tetragonal palladium platinum silicide PdPtSi2 [P4mm], -0.5% uniaxial strain along [100] | r2SCAN | calculated energy gap: 0.00 eV
tetragonal intermetallic Fe7Pd9 [I4/mmm], +1% biaxial strain in the (110) plane, other dimensions held | PBEsol (remark: not the ground state) | mean nearest-neighbour distance: 2.612 Å | d_min(Pd–first shell): 2.592 Å | longest Pd bond length in the first coordination shell: 2.796 Å
hexagonal intermetallic UPtSn [P-62m], +1% uniaxial strain along [1-100] | PBEsol | V/N: 21.3 Å³ per atom [experimental value: unstrained UPtSn (F-43m): volume 24.14 Å³/atom (diffraction)]
orthorhombic ordered Ga0.625Al0.375P0.125Sb0.875 [Pmm2] | LAK (remark: doubtful: it includes the strain energy of another functional's geometry) | heat of formation: -0.28 eV per atom
monoclinic BeSnPBi [Cc] | HSE06 | lowest zone-center optical phonon frequency (negative if imaginary): 59.56 cm⁻¹
monoclinic intermetallic NbW2Mo4 [C2/m] | r2SCAN | V/N: 16.1 Å³ per atom
orthorhombic intermetallic TiW2Al6 [C222], at 6 GPa | r2SCAN | lattice parameter a: 4.817 Å | unit-cell parameter b: 8.317 Å | c-axis length: 6.737 Å | density ρ: 7.105 g/cm³ | mean nearest-neighbour distance: 2.598 Å | d_min(Ti–first shell): 2.681 Å
monoclinic lead tantalum oxide Pb2Ta2O7 [C2/m] | SG4 | electron effective mass: 1.03 m₀
tetragonal ordered Si0.5Ge0.5 [I-4] | PBEsol | v_t (polycrystal): 3.784 km s⁻¹ | Debye temperature from elastic constants: 448.8 K
monoclinic ordered FeGe2Se0.5Te2.5 [C2/m] | PBEsol | density of states within about 0.4 eV of the Fermi energy: 0.583 states/eV per atom | DOS spin polarization near E_F: -35.53 % | maximum local spin moment: 2.769 μ_B
AlAsO4 [P1] | MGGAC (remark: doubtful) | hole effective mass (harmonic mean over directions): 7.103 m₀
triclinic C4H5BrClN3 [P-1] | r²SCAN+rVV10 | calculated lowest direct bandgap: 2.556 eV
HfCr3N2 [P4mm] | PBEsol (remark: doubtful) | v_t (polycrystal): 4.015 km s⁻¹ | Debye temperature from elastic constants: 599.9 K
In2GaAl2N5 [I-4m2] | PET-OMAD-S (machine-learned potential) (remark: without LO-TO splitting) | highest optical phonon frequency at Γ: 728 cm⁻¹
monoclinic silver gold antimonide Ag2AuSb4 [C2/m] | optB88-vdW | density of states within about 0.2 eV of the Fermi energy: 0.492 states/eV per atom
VO2(R), -2.4% uniaxial strain along [110] | r2SCAN | average Poisson strain: 0.396 %
trigonal ordered BiIn0.5Ga0.5CO [P3m1] | r2SCAN (remark: without LO-TO splitting) | highest optical phonon frequency at Γ: 599 cm⁻¹
trigonal ordered Ta0.5Nb0.5PtSe3Te [P3m1] | r²SCAN+rVV10 | V/N: 23.5 Å³ per atom
austenite (Fe), -0.5% uniaxial strain along [110] | r2SCAN | density ρ: 7.546 g/cm³ | mean nearest-neighbour distance: 2.448 Å | longest Fe bond length in the first coordination shell: 2.640 Å | average Poisson strain: 1.086 % [experimental value: unstrained Fe (γ, fcc, Fm-3m): density 7.65 g/cm³ (high-temperature phase)]
orthorhombic intermetallic CoPtGa8 [Cmmm], on the lattice of CoPtSn8 | r2SCAN | mean nearest-neighbour distance: 2.576 Å | mean Ga-site bond distance (CN = 2): 2.643 Å
monoclinic cerium palladium germanide Ce2PdGe [P2_1/m] | BEEF-vdW (remark: doubtful: it includes the strain energy of another functional's geometry) | heat of formation: -0.67 eV per atom
La2YIn3S6 [C2/m], +2.25% biaxial strain in the (010) plane | PET-OMat-S (machine-learned potential) | V/N: 29.0 Å³ per atom
orthorhombic intermetallic Co2Pt2Ni3 [Cmmm] | MACE-MPA-0 (machine-learned potential) | compression modulus: 216 GPa
Hf2Nb2WC5 [R3m] | TM | density of states within about 0.2 eV of the Fermi energy: 0.270 states/eV per atom
monoclinic ruthenium silicide RuSi [P2_1/c] | r2SCAN | V/N: 13.0 Å³ per atom
trigonal Hf3NbC2Si2 [P-3m1], P-3m1 order with 17% unlike pairs | WC (remark: doubtful: it includes the strain energy of another functional's geometry) | E − E(P3m1 ordering): 0.435 meV per atom
Pb3Sn2HgSe6 [C2/m] | HSE06 (remark: doubtful) | calculated energy gap: 0.54 eV
orthorhombic ruthenium gallium boride Ru3Ga2B2 [Cmmm] | PBEsol | density of states within about 0.2 eV of the Fermi energy: 0.446 states/eV per atom
tetragonal ordered MnIr2Ga0.5Al0.5 [P4/mmm] | MACE-MPA-0 (machine-learned potential) (remark: without LO-TO splitting) | highest optical phonon frequency at Γ: 322 cm⁻¹
hexagonal YHCl2 [P6_3/mmc], +1% uniaxial strain along [1-100], other dimensions held | DD-RSH-CAM | calculated lowest direct bandgap: 6.589 eV
orthorhombic Ga2STe2 [Imm2] | optB88-vdW | electron effective mass: 0.16 m₀
orthorhombic YAlGeO5 [Pbam], +3.38% shear strain between [100] and [001] | mBEEF | calculated lowest direct bandgap: 4.788 eV